Computed values

* monoclinic CFe<sub>2</sub>Ge<sub>2</sub>LaY [Cm]: DFT-PBEsol density of states within about 0.2 eV of the Fermi level 0.533 states/eV per atom, shear modulus (Hill average) 63.59 GPa, Young's modulus (Hill average) 160.3 GPa, Poisson's ratio (Hill average) 0.261, longitudinal speed of sound in a polycrystal 5.267 km/s, transverse speed of sound in a polycrystal 2.996 km/s
* trigonal IrNaS<sub>2</sub>(10-10) surface [P-3m1], 15.7 Å film: HSEsol (remark: doubtful: it includes the strain energy of another functional's geometry) surface energy 1.03 J/m2
* monoclinic AlGa<sub>2</sub>P<sub>3</sub>(010) surface [Cc], 5.8 Å film: HSEsol calculated band gap 1.12 eV
* rhombohedral palladium monotelluride [R3m], substitutional bismuth on the tellurium site (Bi<sub>Te</sub>), 6.67% Bi: DFT-HSE06 density of states within about 0.4 eV of the Fermi level 0.336 states/eV per atom
* LiBeN [P21/c]: PBEsol+D3(BJ) calculated band gap 2.65 eV
* orthorhombic chromium pentafluoride [Pbcm], substitutional tantalum on the chromium site (Ta<sub>Cr</sub>), 1 in 4: LDA+U net spin moment of the cell 3.001 μB, largest spin moment on one atom 1.033 μB
* tetragonal CoFe<sub>13</sub>Ir<sub>2</sub> [P4/mmm]: DFT (LDA) (remark: doubtful: it includes the strain energy of another functional's geometry) energy of mixing from Fe13Ir3 and Fe13Co3 in the P4/mmm structure -3.063 meV/atom
* cubic Ag<sub>3</sub>Se<sub>4</sub>V [P-43m], neutral silver self-interstitial (Ag<sub>i</sub>), 32-atom cell, from the pure elements: DFT-HSE06 (remark: doubtful: it includes the strain energy of another functional's geometry) formation energy 0.83 eV
* Ca2MnWO6 [P21/c], Mo substituting for W, 1 in 4: TM (remark: not the ground state) calculated gap between filled and empty levels 0.191 eV
* cubic AgPdZn<sub>2</sub>(110) surface [Fm-3m], 4.3 Å film: rev-vdW-DF2 (remark: doubtful) density of states within about 0.2 eV of the Fermi level 0.312 states/eV per atom
* alpha-neodymium metaborate, substitutional lanthanum on the neodymium site (La<sub>Nd</sub>), 1 in 4: DFT-PBEsol net spin moment of the cell 9 μB, largest spin moment on one atom 2.895 μB
* Hf6Sb2As, (10-10) film, about 13 Å thick (on the ordered crystal's own axes), with Zr for the outermost Hf: HISS density of states within about 0.2 eV of the Fermi level 0.470 states/eV per atom
* GaAl3P2As2 [Amm2], neutral Al vacancy (site 2 of 2), 32-atom cell: DFT-r2SCAN mean outward shift of the defect site's first shell of neighbours -0.086 Å, largest shift of a host atom 0.214 Å
* monoclinic AgLaSeTe [P2<sub>1</sub>/c]: DFT-PBEsol calculated widest gap near the Fermi level 0.541 eV, calculated gap between filled and empty levels 0.541 eV
* L12 CrPt3 [Pm-3m]: DFT-r2SCAN density of states within about 0.4 eV of the Fermi level 1.093 states/eV per atom, spin polarisation near the Fermi level 50.18 %, largest spin moment on one atom 3.183 μB [experiment: ordered moment 2.88 μB (for Cr, polarized neutron diffraction)]
* cubic CrMnRuSb [F-43m], neutral manganese vacancy (V<sub>Mn</sub>), 32-atom cell, from the pure elements: DFT-r2SCAN formation energy 0.08 eV